SnSiC2 (P63mc) by GW (G0W0 from PBE) → calculated minimum vertical band gap 3.176 eV
trigonal ordered Ge₀.₅Si₀.₅C (P3m1), +3.6% (112̄0) biaxial strain by HSE06 → calculated minimum vertical band gap 4.228 eV
rhombohedral Al₃NO₃ (R3̄m) by HSE06@PBE → calculated minimum vertical band gap 5.777 eV
KScTi2O6 (Fm-3m) by r2SCAN → calculated minimum vertical band gap 1.517 eV
GeSi5N8 (Pm), -0.75% biaxial strain in the (100) plane by HSE06@PBE → calculated minimum vertical band gap 6.004 eV
Li2Al2SiGe3O12 (P1), -1.6% uniaxial strain along [100] by HSE06@PBE → calculated minimum vertical band gap 5.640 eV
Sc4AlInN6 (Pm) by HSE06+D3(BJ)-ATM → calculated minimum vertical band gap 1.998 eV
antifluorite magnesium methanide by B3LYP → calculated minimum vertical band gap 2.844 eV
tetragonal ordered Ga₀.₄Al₀.₆P (I4̄m2), P = 1.5 GPa by HSE06 → calculated minimum vertical band gap 2.314 eV
LaAlO3 (I4/mcm), at 2 GPa by PBE → calculated minimum vertical band gap 3.682 eV; vs measured: LaAlO3 (R-3c) at ambient pressure: band gap 5.6 eV (single crystal, optical measurement)
monoclinic GaInO₃ (C2/m) by HSE06@PBE → calculated minimum vertical band gap 3.074 eV; vs measured: band gap 3.3 eV (β-Ga2O3 type, approximate)
tetragonal LiMg₆GaO₈ (P4/mmm) by HSE06 → calculated minimum vertical band gap 4.853 eV
monoclinic ordered Sn₀.₂₅Ge₀.₇₅Se₀.₇₅Te₀.₂₅ (Pm) by r²SCAN+rVV10 → calculated minimum vertical band gap 0.813 eV
SnSe (stannous selenide), two-dimensional (2D) nanosheet, under an in-plane biaxial strain of -0.75% by PW91 → calculated minimum vertical band gap 0.741 eV
Zn2Cd4SeTe5 (Pmm2) by PBE0@PBE → calculated minimum vertical band gap 2.216 eV
antifluorite dilithium selenide (Fm3̄m) by GW (G0W0 from PBE) → calculated minimum vertical band gap 5.019 eV
2H-tungsten(IV) selenide, -1.6% (0001) biaxial strain by PBE+D3(BJ) → calculated minimum vertical band gap 1.750 eV; vs measured: unstrained WSe2 (P63/mmc): smallest direct gap 1.69 eV (0 K, reflectance of the A exciton)
trigonal GaAlBN₃ (P3m1), P = 12 GPa by GW (G0W0 from PBEsol) → calculated minimum vertical band gap 4.994 eV
orthorhombic ordered Si₀.₅Ge₀.₅O₂ (Cmmm), in the TiGeO₄ lattice by GW (G0W0 from PBE) → calculated minimum vertical band gap 2.651 eV
tetragonal ordered Al₀.₅In₀.₅N (P4/mmm), P = 3 GPa by GW (G0W0 from PBEsol) → calculated minimum vertical band gap 3.280 eV; vs measured: Al0.5In0.5N (alloy, wurtzite, P63mc): optical gap 2.56 eV (film, sputtered on sapphire, degenerate n-type 10^20-10^21 cm-3, Burstein-Moss shifted)
rock-salt NaCl by PBEsol+SOC → calculated minimum vertical band gap 4.961 eV; vs measured: band gap 8.4 eV (rocksalt, 80 K, direct, Γ15(3/2)-Γ1 interband threshold, optical absorption)
alpha-cristobalite germanium(IV) oxide, +2.4% biaxial strain in (001), no Poisson relaxation by mBJ → calculated minimum vertical band gap 6.059 eV; vs measured: unstrained GeO2 (rutile, P42/mnm): band gap 4.68 eV
ordered InTe₀.₅Se₀.₅, two-dimensional (2D) nanosheet by HSE06@PBE → calculated minimum vertical band gap 1.697 eV
CuPt-ordered GaAlAs2 (R3m), +3.6% uniaxial strain along [0001] by PBE0@PBE → calculated minimum vertical band gap 2.042 eV